DFT results

[PET-OMAD-S (machine-learned potential)] CuIr3 (Pm-3m): formation energy = 0.2 eV/atom
[DFT (PBEsol)] NaAlSi (P4/nmm), ε_biax = -2% in the (001) plane (remark: doubtful): resistivity from phonons at 300 K (in the basal plane) = 87.08 μΩ cm, resistivity from phonons at 300 K (along c) = 1258 μΩ cm, electron-phonon coupling constant λ = 0.377, electrons' mean free path at 300 K = 6.725 nm; vs experiment: unstrained NaAlSi (tetragonal anti-PbFCl type, P4/nmm): resistivity 1660 μΩ cm (in the basal plane, 300 K, electrical transport), resistivity 19700 μΩ cm (along c, 300 K, electrical transport)
[SevenNet-0 (machine-learned potential)] HfVB2 (P4/mmm) (remark: without LO-TO splitting): highest zone-center phonon frequency = 544 cm-1
[DFT (PBEsol)] Ti2CGe MAX phase (P63/mmc), external pressure of 6 GPa: lattice constant a = 3.018 Å, lattice constant c = 12.75 Å, density = 5.955 g/cm³, mean distance to the nearest neighbour = 2.236 Å, shortest distance from Ge to its first shell of neighbours = 2.681 Å, longest distance from Ge to its first shell of neighbours = 3.018 Å; vs experiment: Ti2CGe (P63/mmc) at ambient pressure: a = 3.078, c = 12.934 Å (298 K), density 5.68 g/cm³ (theoretical density from lattice parameters)
[DFT (PBEsol)] WMoN (I-4m2), on the lattice of WMoC: density of states within about 0.2 eV of the Fermi level = 0.657 states/eV per atom, Drude plasma energy (mean over directions) = 5.184 eV, Drude plasma energy (in the basal plane) = 5.485 eV, Drude plasma energy (along c) = 4.521 eV, resistivity times mean free path, ρλ (mean over directions) = 8.216 10⁻¹⁶ Ω m², resistivity times mean free path, ρλ (in the basal plane) = 7.401 10⁻¹⁶ Ω m²
[DFT (r2SCAN)] Hf2Ge (I4/mcm), ε_biax = +2.4% in the (001) plane, all other strains zero: energy relative to the unstrained cell = 22.68 meV/atom, mean in-plane stress, positive in tension = 7.540 GPa
[DFT-LDA] AlB2-type YB2 (P6/mmm): density of states within about 0.2 eV of the Fermi level = 0.337 states/eV per atom, mean Fermi velocity = 5.858 10⁵ m/s
[DFT (PBEsol)] Sc2GaN3 (I4/mmm): theoretical smallest direct gap = 0.377 eV
[LAK] LiIrGa2 (Fm-3m): density of states within about 0.2 eV of the Fermi level = 0.342 states/eV per atom, mean Fermi velocity = 8.996 10⁵ m/s
[TPSS] Nb, -2% strain applied along the [110] axis: density of states within about 0.2 eV of the Fermi level = 1.512 states/eV per atom, mean Fermi velocity = 5.566 10⁵ m/s
[GW (G0W0 from PBEsol)] zinc-blende SiC, ε_biax = +3% in the (110) plane: theoretical smallest direct gap = 5.103 eV; vs experiment: unstrained SiC (3C, F-43m): smallest direct gap 6.0 eV (298 K)
[WC] AlBAs2 (P-4m2), ε_biax = -1% in the (001) plane: hole mass (harmonic mean over directions) = 0.218 m_e
[DFT (PBEsol)] Pd (Fm-3m), at 20 GPa: volume = 13 Å³/atom; vs experiment: Pd (Fm-3m) at ambient pressure: volume 14.75 Å³/atom (diffraction)
[DFT (PBEsol)] TiRhAl2 (P3m1): density of states within about 0.2 eV of the Fermi level = 0.954 states/eV per atom, mean Fermi velocity = 2.081 10⁵ m/s, shear modulus (Hill average) = 59.64 GPa, Young's modulus (Hill average) = 154.3 GPa, elastic constant C11 = 181.4 GPa, elastic constant C12 = 67.15 GPa
[DFT (PBEsol)] Al2AsSb (P-4m2), ε_biax = +2% in the (001) plane: strain normal to the (001) plane = -2.045 %
[DFT-LDA] Ge2C (I41/amd): volume = 15 Å³/atom
[PBE0@PBE] GaP, external pressure of 0.5 GPa: theoretical band gap = 2.9 eV; vs experiment: GaP (F-43m) at ambient pressure: band gap 2.26 eV (300 K)
[PET-MAD-S 1.6 (machine-learned potential)] VNbCO (P3m1): shear modulus (Hill average) = 84.61 GPa, Young's modulus (Hill average) = 228.4 GPa, elastic constant C11 = 403.5 GPa, elastic constant C12 = 162.5 GPa, elastic constant C13 = 162.0 GPa, elastic constant C33 = 507.0 GPa
[DFT (PBEsol)] TiAgGa2 (P4/mmm): elastic constant C13 = 93.26 GPa, elastic constant C33 = 176.9 GPa, elastic constant C44 = 64.69 GPa, Drude plasma energy (mean over directions) = 4.550 eV, Drude plasma energy (in the basal plane) = 4.133 eV, Drude plasma energy (along c) = 5.286 eV
[DFT (PBEsol)] L12 ZrIr3 (Pm-3m), +3% biaxial strain in the (001) plane: density = 17.68 g/cm³, mean distance to the nearest neighbour = 2.785 Å, shortest distance from Zr to its first shell of neighbours = 2.785 Å, longest distance from Zr to its first shell of neighbours = 2.865 Å, strain normal to the (001) plane = -2.840 %
[DFT (PBE)] In2BP3 (I-4m2): bulk modulus = 79 GPa
[HSE06@PBE] RbLaO2 (R-3m), external pressure of 5 GPa: theoretical smallest direct gap = 4.759 eV
[HSE06@PBE] ZnTe, ε_biax = +0.8% in the (001) plane: theoretical band gap = 2.1 eV; vs experiment: unstrained ZnTe (F-43m): band gap 2.26 eV
[DFT-LDA] BaPb3Se4 (Pm-3m): bulk modulus = 54 GPa